Simulation summary

At the rev-vdW-DF2 level, tetragonal Br (space group I4/mmm, no. 139) shows a theoretical E_g of 0.00 eV. At the rev-vdW-DF2 level, tetragonal Hf₃NbO₈ (space group P4̄m2, no. 115) (biaxially strained by -1.5% in the (001) plane) shows a volume of 10.6 Å³ per atom. According to r2SCAN, rhombohedral PbS₃TeZn₃ (space group R3m, no. 160) has a theoretical direct gap E_g,dir of 1.538 eV. At the r2SCAN level, monoclinic MnO₄Ti (space group P2₁/c, no. 14) (biaxially strained by +2% in the (001) plane) shows a volume of 10.1 Å³ per atom. According to PBEsol, orthorhombic Ba₂OS (space group Pmma, no. 51) (ordered, space group P2/m, 50% unlike pairs) has a volume of 25.3 Å³ per atom. According to rev-vdW-DF2, monoclinic O₈S₂Sn (space group C2/m, no. 12) (P = 3 GPa) has a conduction-band effective mass of 0.70 mₑ. At the rMS-RPBEl level, orthorhombic Ga₂LaMg₅ (space group Immm, no. 71) (remark: doubtful: it includes the strain energy of another functional's geometry) shows a ΔE_f of -0.26 eV per atom. According to SCAN, tetragonal GeMgP₂ (space group I4̄2d, no. 122) has a harmonic average of the effective mass of holes over crystal directions of 0.303 mₑ. At the PBEsol+DMFT level, hexagonal As₂FeZr₂ (space group P6₃/mmc, no. 194) shows a long-time d-shell moment in the paramagnet (maximum over sites) of 0.538 μB, a max. d-shell μ_inst of 1.798 μB and a quasiparticle mass enhancement of 1.403. According to DD-RSH-CAM, ilmenite-type MgO₃Sn (space group R3̄, no. 148) has a theoretical direct gap E_g,dir of 6.017 eV. According to PBEsol, tetragonal GeNb₂O₈Zr (space group I4̄2m, no. 121) has a density of states N(E) averaged over approximately E_F ± 0.4 eV of 0.476 states/eV per atom. According to rMS-RPBEl, monoclinic CaGaIrO₆Sr (space group Cm, no. 8) (+2% uniaxial deformation along [001]) has a density of states N(E) averaged over approximately E_F ± 0.2 eV of 0.398 states/eV per atom, a spin polarization around the Fermi energy of -78.15 % and a maximum local spin moment of 1.066 μB. According to r2SCAN, orthorhombic Ag₄BrCl₂I (space group Ama2, no. 40) has a volume of 29.7 Å³ per atom. According to PBEsol, trigonal Co₉Cr₂FeN₃ (space group P3̄m1, no. 164) has a ΔE_f of 0.01 eV per atom. At the PET-OMat-S (machine-learned potential) level, Al4SnC2Se (space group P-6m2) (remark: without LO-TO splitting) shows an ω_max(Γ) of 571 cm⁻¹. When Ga2SeTe2 (defect zincblende, semi-periodic 2D vacancy structures, F-43m) is measured, the bulk modulus is 40.5 GPa (powder, 300 K, high-pressure X-ray diffraction in diamond anvil cell). At the r2SCAN+rVV10 level, Ga2SeTe2 (space group R-3m) (remark: doubtful: it relaxed to a cell whose proportions differ from the given one's by over 8%) shows a compression modulus of 35 GPa. According to EV93, Fr8Pd4SbAs3 (space group Imm2) has a density of states N(E) averaged over approximately E_F ± 0.4 eV of 0.579 states/eV per atom. According to PBEsol, trigonal BiP₂Y₃ (space group P3̄m1, no. 164) (P = 1 GPa) has a density of states N(E) averaged over approximately E_F ± 0.4 eV of 0.292 states/eV per atom. According to SevenNet-l3i5 (machine-learned potential), monoclinic Au₆CoIn₂ (space group C2/m, no. 12) (remark: doubtful: it relaxed to a cell whose proportions differ from the given one's by over 8%) has a Voigt–Reuss–Hill shear modulus of 9.01 GPa, a Hill Young's modulus E_H of 26.31 GPa, a Poisson's ratio (Voigt–Reuss–Hill average) of 0.459, a speed of sound (longitudinal, polycrystalline) of 2.833 km s⁻¹, a speed of sound (shear waves, polycrystal) of 0.776 km s⁻¹ and a Debye temperature from elastic constants of 100.4 K. According to BLYP, rhombohedral Ba₂Br₆InK (space group R3, no. 146) (remark: doubtful: it includes the strain energy of another functional's geometry) has a ΔE_f of -2.10 eV per atom. At the N12 level, cubic AgBiSr₂ (space group Fm3̄m, no. 225) shows a compression modulus of 32 GPa. According to r2SCAN, Hg2Mn2SeTe3 (space group P3m1) has a crystal density of 6.229 g/cm³, a ⟨d_NN⟩ of 2.727 Å, an a of 4.514 Å, a cell length c of 14.70 Å and a mean bond length between the Mn site and its 4 nearest neighbours of 2.753 Å. According to SevenNet-l3i5 (machine-learned potential), tetragonal GeIn₂O (space group I4̄2d, no. 122) has a second-order elastic constant C11 of 44.57 GPa, a second-order elastic constant C12 of 49.53 GPa, a second-order elastic constant C13 of 41.88 GPa, a second-order elastic constant C33 of 67.44 GPa and a second-order elastic constant C44 of 12.95 GPa. According to PBEsol, PtCo2PdNi4 (space group P-4m2) has a density of states N(E) averaged over approximately E_F ± 0.2 eV of 1.269 states/eV per atom, a spin polarization around the Fermi energy of -68.20 %, a maximum local spin moment of 1.806 μB and an orbital contribution to the magnetic moment of the most magnetic element of 0.086 μB.